Compound & Symmetry & expt. & Method & Calculated band gap E$_{g}$ [eV] \\
\hline
BiPbCs & Pc, monoclinic & - & HSE & 1.07 \\
SnK$_{2}$Te$_{5}$ & I4/mcm, tetragonal & - & HSE & 1.04 \\
Au$_{2}$CsF$_{7}$ & C2/c, monoclinic & - & r²SCAN & 2.40 \\
InNi$_{4}$Y & F$\bar{4}$3m, cubic & - & GGA-PBE & 0.00 \\
KBrF$_{4}$ & I4/mcm, tetragonal & - & PBE0 & 6.07 \\
LaLiN$_{2}$ & Amm2, orthorhombic & - & HSE & 0.00 \\
Al$_{3}$Na$_{5}$K$_{6}$H$_{18}$ & Cmmm, orthorhombic & - & HSE & 0.98 \\
PtK$_{2}$F$_{6}$ & P$\bar{3}$m1, trigonal & - & HSE & 4.98 \\
rock-salt SrSe & Fm$\bar{3}$m, cubic & band gap = 3.81 eV (NaCl type, single crystal, 2 K, indirect, X conduction band to Γ valence band) & DD-RSH-CAM with spin-orbit coupling & 3.63 \\
Be$_{4}$CoFe & F$\bar{4}$3m, cubic & - & r²SCAN & 0.00 \\
rhombohedral AlBiO$_{3}$ & R3c, rhombohedral & - & HSE & 3.96 \\
MgS2O7 & C2/c & - & GGA-PBE & 5.39 \\
monoclinic WNiO$_{4}$ & - & band gap = 2.97 eV (wolframite) & r2SCAN+U & 3.14 \\
M'-type TaYO$_{4}$ & - & band gap = 5.1 eV (powder, absorption edge and luminescence excitation) & HSE & 5.76 \\
Ruddlesden–Popper Cs2SnI2Cl2 & I4/mmm & band gap = 2.62 eV & HSEsol & 1.90 \\
AlO$_{2}$H & Cm, monoclinic & - & PBE0 & 8.49 \\
NaRb$_{3}$O$_{2}$ & Ibam, orthorhombic & - & HSE & 2.39 \\
ThCdF$_{6}$ & C2/m, monoclinic & - & r²SCAN & 5.82 \\
LuMg2TaN4 & P4122 & - & G0W0 with spin-orbit coupling & 1.66 \\
In$_{3}$ZnAsS$_{4}$ & P1, triclinic & - & r²SCAN & 1.67 \\
Co$_{2}$CrTiSi$_{2}$ & I$\bar{4}$2d, tetragonal & - & r²SCAN & 0.45 \\
LiBaNbS4 & I-4 & - & r2SCANh & 2.74 \\
Al$_{4}$Tl$_{2}$Te$_{9}$ & P4/m, tetragonal & - & HSE & 1.46 \\
NaIn3Te4 & I422 & - & HSEsol & 1.47 \\